Computed values

We ran PBE+D4 on CdZn2SSe2 (I-4m2) and found that its volume per atom is 23.6 Å^3/atom.
When AgCuI2 (I4/mcm) is calculated with LDA, the volume per atom is 24.3 Å^3/atom.
When MoCoNiCu (I-4m2) is calculated with PBEsol, the volume per atom is 11.6 Å^3/atom.
We ran PBEsol on cubic Rb2S ((001) in-plane biaxial strain of -0.8%) and found that its volume per atom is 36.8 Å^3/atom. When unstrained Rb2S (Fm-3m) is measured, the volume is 37.31 Å³/atom (diffraction).